First-principles data

At the hybrid DFT (HSE06) level, hafnium niobium cobalt silicide (HfNbCoSi<sub>2</sub>) [C2/m] (-3% biaxial strain in the (010) plane) shows a volume of 14.1 Å^3/atom.
At the DFT-PBEsol level, intermetallic TiNbPd<sub>8</sub> [P4/m] (at 4 GPa) shows a volume of 14.5 Å^3/atom.
According to DFT-PBEsol, Mg2Hg4SSe5 [P3m1] (-3% biaxial strain in the (0001) plane) has a volume of 26.5 Å^3/atom.
At the SevenNet-l3i5 (machine-learned potential) level, NiSi (nickel monosilicide) [Pmmm] shows a volume of 11.1 Å^3/atom. When NiSi (Pnma) is measured, the volume is 12.15 Å³/atom (diffraction).